Calculated properties

We ran r2SCAN+rVV10 on Ac3ThPSe5 (space group Pmn2_1) and found that its magnetic moment per atom is 0.00 μB/atom. When α-PbF2 (space group Pnma) is calculated with GGA-PBE, the volume per atom is 17.0 Å^3/atom. Experiment gives it a volume of 15.91 Å³/atom (diffraction). We ran r²SCAN on Lu3YN4 (space group P4/mmm) and found that its bulk modulus K is 181 GPa. We ran r2SCAN with independent particles and HSE06's gap, where absorption reaches 1 per μm on KLiP2O6 (space group C2) (gap: HSE06, wavelength: 589, thickness: 500) (remark: by direct transitions alone, 0.63 eV above the indirect gap) and found that its threshold energy hν for an absorption coefficient of 1 per micron is 8.09 eV. We ran r2SCAN+U on FeTiBr2F5 (space group Cmmm) and found that its magnetic moment per atom is 0.56 μB/atom. When LaNiAsO6 (space group P312) is calculated with r²SCAN, the D_calc is 5.67 g/cm^3 and the energy of cohesion is 5.16 eV atom⁻¹. When RbBi2F7 (space group C2) is calculated with DD-r2SCANH with spin-orbit coupling, the offset of the lowest direct gap above the band gap computed with DD-r²SCANH is 0.14 eV. We ran r²SCAN on Cs2Pb2S3 (space group R-3m) and found that its heat of formation is -0.89 eV atom⁻¹.